First-principles data

Task: estimate the DFT-r2SCAN result for monoclinic HgAg2GeTeS3 in Cm, no. 8.
Answer: mass per unit volume 5.924 g/cc, avg. NN distance rNN 2.404 Å, lattice constant a 8.343 Å, b-axis length 8.044 Å, cell length c 7.192 Å and ∠(a, c) of the conventional cell 124.1 °

Q: What does DFT-HSE06 give for L12 Pd3Fe (remark: without LO-TO splitting)?
A: The highest Γ-point phonon frequency is 218 cm⁻¹.

Task: estimate the DFT-r2SCAN result for cubic TlPtTiLi in F-43m, no. 216.
Answer: mass per unit volume 11.58 g/cc, avg. NN distance rNN 2.766 Å, lattice constant a 6.388 Å and average nearest-neighbor distance at the 8-coordinate Tl site 2.766 Å

Task: estimate the PBEsol+DMFT result for tetragonal Mo3TaHf2 in P4mm, no. 99.
Answer: max. long-lived d moment (PM state) 0.129 μB, largest instantaneous d-electron local moment 1.749 μB and mass enhancement m*/m 1.057

Q: What does DFT-r2SCAN give for tetragonal CrWHf4 in P4/mmm, no. 123 (remark: without LO-TO splitting)?
A: The highest Γ-point phonon frequency is 169 cm⁻¹.

Task: estimate the DFT-r2SCAN result for tetragonal Zn5S2Se2Te in I-4m2, no. 119.
Answer: E_f -0.8 eV atom⁻¹

Task: estimate the DFT-r2SCAN result for orthorhombic W2SiGe3 in Amm2, no. 38.
Answer: E_f 0.0 eV atom⁻¹

Task: estimate the DFT-PBEsol result for orthorhombic NiIrMo2 in Pmmm, no. 47.
Answer: room-temperature resistivity 16 uOhm cm

Task: estimate the PET-OMAD-S (machine-learned potential) result for hexagonal NaRb2P in P63/mmc, no. 194 (-1.5% isotropic strain within the (0001) plane) (remark: without LO-TO splitting).
Answer: highest Γ-point phonon frequency 183 cm⁻¹

Q: What does MS0 give for orthorhombic Ag3Sb in Pmmn, no. 59 (+1.5% isotropic strain within the (010) plane)?
A: The density of electronic states g(E) within roughly 0.2 eV on either side of the Fermi level is 0.207 states/eV per atom, the energy relative to the unstrained structure is 3.012 meV/atom and the average in-plane normal stress (+ tensile, − compressive) is 1.889 GPa.

Task: estimate the r2SCAN+rVV10 result for rhombohedral Al4BAs5 in R3m, no. 160.
Answer: conduction-band effective mass 0.12 mₑ

Q: What does DFT-r2SCAN give for rhombohedral RhNaF6 in R-3, no. 148 (remark: doubtful)?
A: The lattice constant a is 5.140 Å and the cell length c is 14.72 Å.
In the lab, RhNaF6 (R-3) shows a = 5.24, c = 14.62 Å (powder XRD).